Computed values

At the DFT (LDA) level, delafossite copper gallium oxide (+3.6% uniaxial strain along [0001]) shows an atomic volume of 11 Å³ per atom. In the lab, unstrained CuGaO2 (R-3m) shows a volume of 11.32 Å³/atom (diffraction). According to DFT (PBEsol), trigonal NbAlCP [#156] has a density of 4.269 g/cm^3, an average nearest-neighbor distance ⟨dNN⟩ of 2.108 angstrom, a unit cell dimension a of 3.693 angstrom, a c lattice constant of 5.365 angstrom and an average distance from the P site to its 4 nearest neighbors of 2.361 angstrom. At the DFT (PBEsol) level, rock-salt titanium carbide shows an electrical resistivity at 300 K of 12 micro-ohm cm. In the lab, it shows a resistivity of 50 μΩ cm (NaCl type). According to DFT (PBEsol), tetragonal LiBGeO4 [#82] (+1.6% biaxial strain in the (001) plane, other dimensions held) has an E(ε) − E(0) of 2.540 meV atom⁻¹ and a mean in-plane stress (negative in compression) of 3.057 GPa.